DFT results

1. Fr2BiCuBr6 in Fm-3m: r2SCAN+rVV10 average net Bader charge per Fr atom 0.86 e, average net Bader charge per Bi atom 1.43 e, average net Bader charge per Cu atom 0.66 e, average net Bader charge per Br atom -0.64 e
2. FrRbSnO3 in C2/c: r²SCAN energy above the hull (EAH) 2 meV atom⁻¹, density ρ 6.18 g/cm³, formation enthalpy with spin-orbit coupling -1.713 eV per atom
3. B2 YCu: r²SCAN E_f -0.22 eV per atom [measured: formation enthalpy -39 kJ/mol]
4. WC-type chromium monocarbide in P-6m2: r²SCAN abs. cross section per particle volume (small sphere in water, 400–700 nm) 8.4 μm²/μm³, abs. cross section per particle volume (small sphere in water, 700–1350 nm) 2.6 μm²/μm³
5. C11H14N2O4 in P21: r2SCAN+rVV10 E_f -0.24 eV per atom
6. Mg3Pd4Al7 in C2/m: r²SCAN elastic modulus c44 36.0 GPa, elastic modulus c55 12.9 GPa, elastic modulus c66 56.4 GPa, elastic modulus c15 -0.9 GPa, elastic modulus c25 -4.6 GPa, elastic modulus c35 4.8 GPa
7. ZrNi2Cu in Pmmn: r²SCAN E_f -0.32 eV per atom
8. Ba2ScPt7As3 in I-4m2: r²SCAN absolute value of the nuclear quadrupole coupling constant of scandium 0.360 MHz, maximum scandium nuclear quadrupole resonance (NQR) frequency 0.077 MHz
9. GdNi2B2C in I4/mmm: r²SCAN abs. cross section per particle volume (small sphere in water, 400–700 nm) 17 μm²/μm³, abs. cross section per particle volume (small sphere in water, 700–1350 nm) 7.3 μm²/μm³
10. Co2Ni in Immm: r²SCAN absorptive part of the interband relative permittivity at 3 eV 16, absorptive part of the interband relative permittivity at 5 eV 4.0
11. Ti5IrZn4 in P4/mmm: r²SCAN unscreened Drude plasma frequency ħω_p 2.63 eV, minimum unscreened plasma energy over polarizations 1.25 eV, lowest bulk plasmon energy 15.18 eV, plasmonic quality factor −ε1/ε2 at 633 nm 0.06, percentage of solar radiation absorbed by an opaque slab 45 %, visible transmittance T_vis at a film thickness of 10 nm 24 %
12. LiBaGdO3 in Cmcm: r²SCAN ⟨V_Bader⟩(Li) 2.8 Å3, ⟨V_Bader⟩(Ba) 24.1 Å3, ⟨V_Bader⟩(Gd) 14.7 Å3, ⟨V_Bader⟩(O) 16.3 Å3
13. V4FePt5 in P4/mmm: r²SCAN shear modulus 139 GPa, Young's modulus of elasticity 352 GPa, Poisson's ratio 0.27, density ρ 14.7 g/cm³, modulus of hydrostatic compression 253 GPa, universal elastic anisotropy (AU) 0.73
14. CdMn5Br12 in C2/m: r2SCAN+U+rVV10 saturation magnetic polarisation Js 0.12 T
15. Ce2ONSe in P3m1: r²SCAN absolute value of the nuclear quadrupole coupling constant of nitrogen 0.304 MHz, maximum nitrogen nuclear quadrupole resonance (NQR) frequency 0.228 MHz, electric field gradient Vzz at Se 4.25 ×10²¹ V/m², EFG asymmetry (Se) 0.00
16. Ra2AmSnO6 in Fm-3m: r²SCAN magnetic moment 0.50 μB per atom
17. Y4MgAg5 in P4/mmm: r²SCAN shortest Mg–Ag bond length 2.96 Å, shortest Y–Ag bond length 3.13 Å
18. Hf3Cu4Zn2 in C2/m: r²SCAN E_f -0.17 eV per atom
19. Sc4Rh2Pd in R-3m: r²SCAN absorptive part of the interband relative permittivity at 3 eV 8.8, absorptive part of the interband relative permittivity at 5 eV 12
20. La2CuNpS5 in Cmc21: r²SCAN saturation magnetic polarisation Js 0.23 T, electron spin polarisation at εF 66 %
21. Ti2GaB2 in Cmmm: r²SCAN ħω_p 3.39 eV, root-mean-square Fermi velocity 3.97 ×10⁵ m/s, product of resistivity and mean free path 17.9 ×10⁻¹⁶ Ω m², minimum plasma frequency 2.78 eV, ħω_p (max) 4.11 eV, ρλ product along the best axis 12.1 ×10⁻¹⁶ Ω m²
22. C14H12N2O5S in P21: r2SCAN+rVV10 shifted to the HSE06 gap direct absorption onset at α = 1 μm⁻¹ 3.35 eV, calculated absorption threshold measured from the band-gap energy 0.00 eV, direct absorption onset at α = 10 μm⁻¹ 4.01 eV, absorption coefficient at 589 nm from direct transitions 0.00 per μm, theoretical maximum power conversion efficiency of a 0.5 μm thick solar cell from direct absorption 1.3 %
23. AgScP2O7 in P21/c: r²SCAN shortest P–O bond length 1.50 Å, shortest Sc–O bond length 2.02 Å, shortest Ag–O bond length 2.38 Å
24. trirutile cobalt(II) antimonate: r2SCAN+U conduction-band effective mass 0.29 m0
25. NaGdCoWO6 in P21: r2SCAN+U electric field gradient Vzz at Na -0.70 ×10²¹ V/m², EFG asymmetry (Na) 0.60, absolute value of the nuclear quadrupole coupling constant of sodium 1.77 MHz, maximum sodium nuclear quadrupole resonance (NQR) frequency 0.938 MHz, electric field gradient Vzz at Gd -11.3 ×10²¹ V/m², EFG asymmetry (Gd) 0.24
26. Mg3In12Bi in P4/mmm: r²SCAN worst-axis resistivity scaling figure of merit ρ0 × λ 14.1 ×10⁻¹⁶ Ω m²
27. Mg8Au in I4/mmm: r²SCAN reflectance (λ = 450 nm) 88 %, reflectance (λ = 550 nm) 88 %, reflectance (λ = 633 nm) 86 %, reflectance (λ = 650 nm) 86 %
28. NaNpO2(AsO4) in P-1: r²SCAN V/N 15.7 A^3/atom
29. Cs4PbSn3Cl12 in Im-3m: r2SCAN+rVV10 average net Bader charge per Cs atom 0.90 e, average net Bader charge per Pb atom 1.29 e, average net Bader charge per Sn atom 1.34 e, average net Bader charge per Cl atom -0.74 e
30. TiNbMo6 in Amm2: r²SCAN absorptive part of the interband relative permittivity at 3 eV 20, absorptive part of the interband relative permittivity at 5 eV 19
31. ScZrN2 in P4/mmm: r²SCAN number of electrons in occupied 3d states per Sc atom 1.5, mean energy of the filled scandium 3d states measured from the Fermi level -4.12 eV, number of electrons in occupied 4d states per Zr atom 2.3, mean energy of the filled zirconium 4d states measured from the Fermi level -4.40 eV, number of electrons in occupied 2p states per N atom 4.2, mean energy of the filled nitrogen 2p states measured from the Fermi level -4.74 eV
32. Zr3NiIr2InGa2 in Amm2: r²SCAN lightness in the CIE L*a*b* color space 77, redness (a*) 1, b* value -1, C*ab 2